Cr5Sr3Ba2O15 (P4mm) was studied in PBE+U, where its magnetic moment equals 0.13 μB/atom.
Within r²SCAN, Mg3SiGe2N6 (C2/m) is found to have a mean atomic volume of 9.1 Å³ per atom.
Within PET-OMat-S (machine-learned potential), TaNbAsP (Imm2) (+4.5% shear strain between [001] and [010]) is found to have a strain energy of 11.72 meV per atom and a shear component of the stress tensor of 4.942 GPa.
Pd3La4O10 (I4/mmm) (using the La4Ni3O10 cell parameters) was studied in GGA-PBEsol, where its DOS within ~0.4 eV of EF equals 0.146 states/eV per atom.
A 2D sheet of RbI was studied in MACE-MPA-0 (machine-learned potential), where its softest optical mode frequency at q = 0 (negative if unstable) equals 19.90 1/cm.
Within MACE-MPA-0 (machine-learned potential), Zn5Fe5CdCa (P3m1) is found to have a K0 of 76 GPa.
TiPbO2S (P4/mmm) was studied in r²SCAN, where its softest optical mode frequency at q = 0 (negative if unstable) equals -314.0 1/cm.
CoPdSbAs (Pmm2) (+2.4% biaxial strain in the (001) plane, other dimensions held) was studied in PET-OMAD-S (machine-learned potential), where its strain energy equals 16.70 meV per atom and its mean in-plane normal stress in the tension-positive convention equals 6.292 GPa.
tetragonal LaOCl (biaxially strained by +4.5% in the (100) plane) was studied in GGA-PBE, where its c equals 7.300 angstrom, its density ρ equals 4.998 g/cm³, its mean nearest-neighbour distance equals 2.655 angstrom, its minimum first-shell coordination distance d_min of O equals 2.348 angstrom, its d_max from O to its first coordination shell equals 2.480 angstrom and its strain component in the direction normal to (100) equals -2.770 %. Measurements on unstrained LaOCl (PbFCl type, P4/nmm) find a = 4.119, c = 6.883 Å and a density of 5.41 g/cm³ (X-ray density from lattice constants, X-ray diffraction).
CuTi (P4/mmm) was studied in GGA-PBE, where its ΔHf equals -0.05 eV atom⁻¹. When CuTi (P4/nmm) is measured, the formation enthalpy is -22.2 kJ/mol (powder, calorimetry).
Within GGA-PBE, HfGe2SiO8 (Pm) is found to have a harmonic mean of the directional hole effective masses of 1.556 m_0.
Within GFN1-xTB (tight binding), Mo2SeS3 (P3m1) (biaxially strained by +1.6% in the (0001) plane) (remark: doubtful: it relaxed to a cell whose proportions differ from the given one's by over 8%) is found to have a harmonic mean of the directional hole effective masses of 1.210 m_0, a strain energy of 5.100 meV per atom and a mean in-plane normal stress in the tension-positive convention of 2.698 GPa.
NiMn (Pm-3m) (using the BeNi cell parameters) was studied in GGA-PBEsol, where its mean nearest-neighbour distance equals 2.237 angstrom and its mean Mn-site bond distance (CN = 8) equals 2.237 angstrom.
CuAu-ordered GaAlN2 was studied in PET-OMat-S (machine-learned potential), where its K0 equals 180 GPa.
Within MEAM (force field), Fe3Mn (C2/m) (biaxially strained by +1% in the (001) plane) is found to have a strain energy of 1.125 meV per atom and a mean in-plane normal stress in the tension-positive convention of 1.454 GPa.
Within PBE+U, Fe4Li3CsF12 (Pm) is found to have a highest spin moment of any atom of 3.780 μ_B.
Within AM05, TaNbC2 (P4/mmm) (remark: without LO-TO splitting) is found to have a highest phonon wavenumber at q = 0 (without LO–TO splitting) of 624 1/cm.
Within LDA, diamond-cubic Si (Fd-3m) (at 1.5 gigapascals) is found to have a mean atomic volume of 19.4 Å³ per atom. As measured, Si (Fd-3m) at ambient pressure has a volume of 20.02 Å³/atom (298 K, diffraction).
Within HSEsol, GaIn2ScO6 (P-6m2) (at 2 gigapascals) is found to have a calculated energy band gap of 3.22 eV.
Within vdW-DF-cx, InB2N3 (Fmm2) is found to have a mean atomic volume of 10.8 Å³ per atom.
Within GGA-PBE, Sn2Mg5O7 (C2/m) is found to have a calculated energy band gap of 1.10 eV.
Within r²SCAN, MoW (Cmme) (biaxially strained by +2% in the (010) plane) is found to have a mean atomic volume of 16.1 Å³ per atom.
GeSiO4 (Cmmm) was studied in PW91, where its harmonic mean of the directional hole effective masses equals 1.302 m_0.
KLaSn2S6 (P4/mmm) was studied in WC, where its mean atomic volume equals 25.2 Å³ per atom.
Within PBE+D3(BJ), Be3CS (P3m1) (-1.2% biaxial strain in the (0001) plane) (remark: without LO-TO splitting) is found to have a highest phonon wavenumber at q = 0 (without LO–TO splitting) of 754 1/cm.
TiHf3O8 (P2/m) (biaxially strained by -0.5% in the (100) plane) was studied in SCAN, where its strain energy equals 0.707 meV per atom and its mean in-plane normal stress in the tension-positive convention equals -1.659 GPa.
Within GGA-PBEsol, Ni2AuCoSi4 (Pm) is found to have a mean atomic volume of 12.8 Å³ per atom.
Within r2SCAN+D3(BJ), WMo3Te8 (Pm) is found to have a ΔHf of -0.24 eV atom⁻¹.
Within r²SCAN, VK2Si2O7 (C2/c) is found to have a magnetic moment of 0.08 μB/atom.
B2NAs (R3m) (using the B2NP cell parameters) was studied in GGA-PBE, where its DOS within ~0.2 eV of EF equals 0.060 states/eV per atom.
ZrHfO4 (P-4m2) (biaxially strained by -1.5% in the (001) plane) was studied in rev-vdW-DF2 (remark: without LO-TO splitting), where its highest phonon wavenumber at q = 0 (without LO–TO splitting) equals 693 1/cm.
Zn2NBr (Pnma) (biaxially strained by +2.4% in the (100) plane) was studied in GGA-PBE (remark: doubtful), where its harmonic mean of the directional hole effective masses equals 0.799 m_0.